tetragonal Ba2PbSn3O9 (No. 123), under uniaxial strain of +1% in the [100] direction | PBE | computed band gap Eg: 0.6 eV
tetragonal AgIn2N (No. 123) | PBE | computed band gap Eg: 0.0 eV
monoclinic ordered CdS0.5Se0.5 (No. 8) | PBEsol | computed band gap Eg: 0.7 eV
cubic Mg3CTe (No. 221), biaxial ε∥ = -2.4%, (001) plane | PBEsol | computed band gap Eg: 0.5 eV
tetragonal BaTiO3 (P4mm), -2.4% uniaxial strain along [110] | GW (G0W0 from PBE) | computed band gap Eg: 3.4 eV; vs expt.: BaTiO3 (P4mm): band gap = 3.3 eV (n-type)
orthorhombic ordered Sn0.5Ge0.5Se (No. 36), biaxial ε∥ = +2.4%, (100) plane | HSE06@PBE | computed band gap Eg: 0.5 eV
monoclinic TaMoCo3Ni3 (No. 6), biaxial ε∥ = -2.25%, (001) plane | PBE | computed band gap Eg: 0.0 eV
monoclinic ordered In0.8Al0.2P0.6Sb0.4 (No. 8) | PBEsol+D3(BJ) | computed band gap Eg: 0.0 eV
tetragonal PbSnO3 (No. 87), biaxial ε∥ = -3%, (001) plane | HSE06@PBE | computed band gap Eg: 2.6 eV; vs expt.: unstrained PbSnO3 (Fd-3m): band gap = 2.8 eV (powder, UV-vis diffuse reflectance)
Sc2O2S (P63/mmc), +0.5% uniaxial strain along [1-100] | HSEsol | computed band gap Eg: 3.2 eV
SnSSe, sheet, +4.8% biaxial strain in its plane | HSE06@PBE | computed band gap Eg: 1.9 eV
Ba2LaTaO6 (Fm-3m) | HSE06@PBE | computed band gap Eg: 5.2 eV
MoSeTe, nanosheet | HSE06@PBE | computed band gap Eg: 1.9 eV
rhombohedral SnSi6C7 (No. 160), biaxial ε∥ = -2%, (11-20) plane | r2SCAN | computed band gap Eg: 0.6 eV
orthorhombic TlRbAu2O4 (No. 38) | PBEsol (remark: doubtful) | computed band gap Eg: 1.2 eV
rhombohedral perovskite KNbO3 | HSE06@PBE | computed band gap Eg: 4.0 eV
orthorhombic ordered Zr0.5Ti0.5NCl (No. 25) | B3LYP | computed band gap Eg: 2.4 eV
trigonal ordered W0.5Mo0.5S0.75Se1.25 (No. 156) | GLLB-SC | computed band gap Eg: 1.0 eV
orthorhombic Ag2GeS3 (No. 36) | rSCAN | computed band gap Eg: 0.9 eV; vs expt.: band gap = 1.98 eV (optical absorption edge)
NaO3Cl (P21/m) | PBEsol | computed band gap Eg: 5.1 eV
trigonal CrFeBi2 (No. 164), with the lattice vectors of CrFeSb2 | optB88-vdW | computed band gap Eg: 0.0 eV
Cs2Zn3N2Se (P6/mmm), at 3 GPa | HSE06@PBE | computed band gap Eg: 1.3 eV
BiSbSe3, sheet | PBE0@PBE | computed band gap Eg: 1.7 eV
Ga3AlN4 (R-3m), on the lattice of Sc3AlN4 | B3LYP+D3(BJ)-ATM | computed band gap Eg: 1.7 eV; vs expt.: Al0.25Ga0.75N (alloy, amorphous): optical gap = 4.1 eV (film, from transmission cutoff near 300 nm, UV-visible transmission)